We ran HSE06@PBE on monoclinic SnPTe3 (space group P21/c, #14) and found that its computed band gap is 0.97 eV.
When tetragonal TaVO5 (space group I4mm, #107) is calculated with PET-OMAD-S+D3(BJ) (machine-learned potential), the volume is 16.8 Å³ per atom. Experimentally, TaVO5 (Pnma) has a volume of 16.19 Å³/atom (diffraction).
We ran PBE+D3(BJ) on trigonal WMo3S4Se4 (space group P3m1, #156) ((0001) in-plane biaxial strain of +2%) (remark: doubtful: the gap is so narrow that the bands may be inverted) and found that its hole mass (harmonic mean over directions) is 0.766 m_e.
When orthorhombic Cd2SSe (space group Pmc21, #26) (Pmc21 ordering, 25% unlike pairs) is calculated with GGA-PBEsol (remark: doubtful: it includes the strain energy of another functional's geometry), the formation energy is -0.57 eV per atom.